First-principles data

Crystal	Space group	Case	Theory	Remark	E_vac − E_VBM [eV]	experiment
TiSiC2(10-10) slab	P6_3mc	slab thickness = 5.6 Å	DFT (PBE)	-	5.18	-
InGaAlAs3(11-20) slab	P3m1	slab thickness = 6.2 Å	DFT (PBE)	-	5.11	-
LiGaS2	I-42d	(110) surface, 8.0 Å film	HSE06@PBE	-	7.12	-
In3P2As(11-20) slab	P3m1	slab thickness = 8.3 Å	DFT (PBEsol)	-	5.07	-
zincite (zinc oxide)	-	(10-10) facet, slab thickness = 8.4 Å	RPBE+D3	-	5.59	ionisation energy = 7.82 eV ((10-10) face)
ordered HgS0.5Se0.5(11-20) slab	P3m1	slab thickness = 8.7 Å	DFT (PBE)	-	5.64	-
calcium cyanamide(11-20) slab	R-3m	slab thickness = 5.6 Å	DFT (PBE)	-	4.13	-
alpha-PbO2-type germanium dioxide(010) slab	-	slab thickness = 8.1 Å	PBE0@PBE	-	9.50	-
alpha-cristobalite silica(100) slab	-	slab thickness = 7.6 Å	r2SCAN+D3(BJ)	-	8.47	SiO2 (amorphous): ionisation energy = 9.4 eV
niningerite (magnesium sulfide)	-	(001) facet, slab thickness = 15.5 Å	DFT-LDA	-	5.84	-
PtSSe	C2/m	freestanding sheet, 2-layer-thick film	DFT-LDA	-	5.50	-
ordered Mg0.8Cd0.2Se(11-20) slab	R3m	slab thickness = 8.5 Å	LAK	-	6.42	-
Zn3SSe2(11-20) slab	P3m1	slab thickness = 8.0 Å	DFT-LDA	-	6.15	-
rutile SnO2	P42/mnm	(100) surface, 4.8 Å film	HSE06@PBE	-	9.34	SnO2 (rutile, P42/mnm): ionisation energy = 8.5 eV
vacancy-ordered double perovskite cesium tin(IV) iodide(111) slab	-	slab thickness = 20.9 Å	DFT (PBEsol)	-	5.72	Cs2SnI6 (Fm-3m): ionisation energy = 5.94 eV (powder, 300 K, UPS)
Si3GeSn2(100) slab	Imm2	8.2 Å film with H-terminated surfaces	DFT-LDA	-	4.40	-
AlBAs2(11-20) slab	R3m	slab thickness = 5.5 Å	DFT (PBEsol)	-	4.32	-
cesium magnesium chloride	-	film, in (11-20) orientation,, approximately 7 Å thick, indexed in the ordered unit cell, with I on the outermost Cl sites	PBE0@PBE	-	7.07	-
Si2CN4(100) slab	Aea2	slab thickness = 13.8 Å	DFT (PBE)	-	6.58	-
orthorhombic BaI2	Pnma	(001) surface, 10.8 Å film	DFT (PBE)	-	6.62	-
NaYF4	R-3m	(11-20) surface, 5.9 Å film	DFT (PBE)	-	8.06	-
Sr2HfTiO6(100) slab	I4/m	slab thickness = 5.6 Å	DFT (PBEsol)	-	5.39	-
PbSnS2	Amm2	(010) surface, 4.1 Å film	DFT (r2SCAN)	-	5.25	-
ordered SnS1.5Se0.5	Pmc2_1	freestanding sheet, 2-layer-thick film	revTPSS	doubtful	6.50	-